First-principles data

SnGeSi2O8 [#5]; PBE+D3(BJ); harmonic average of the effective mass of holes over crystal directions 2.769 m_0
zinc-blende BP [F-43m]; GW (G₀W₀@PBE); computed band gap Eg 1.9 eV; vs lab value: band gap = 2.1 eV
BaMnO3 [R3m], +1.5% biaxial strain in the (0001) plane; r2SCAN; net magnetization 0.2 μB per atom
BN, sheet, +0.75% biaxial strain in its plane; PBEsol; computed band gap Eg 4.6 eV
elpasolite CLLC; PBEsol; min. optical phonon freq. at Γ (imag. as negative) 15.43 cm⁻¹
Ba2RuNbO6 [#123]; PBE; average DOS within approximately ±0.2 eV of the Fermi level 0.258 states/eV per atom; spin polarisation near the Fermi level -41.41 %; largest local magnetic moment (spin contribution) 0.955 μB
niobium dioxide [#141], -1.5% biaxial strain in (001), no Poisson relaxation; PBE+D3(BJ)-ATM; average DOS within approximately ±0.2 eV of the Fermi level 0.224 states/eV per atom; energy difference ΔE with respect to the unstrained lattice 12.41 meV per atom; half-trace of the in-plane stress tensor (compression negative) -11.89 GPa
monoclinic potassium hexabromostannate; PET-MAD-S 1.6 (machine-learned potential); E_f -1.5 eV per atom; vs lab value: formation enthalpy = -1214 kJ/mol (at 298 K, by solution calorimetry)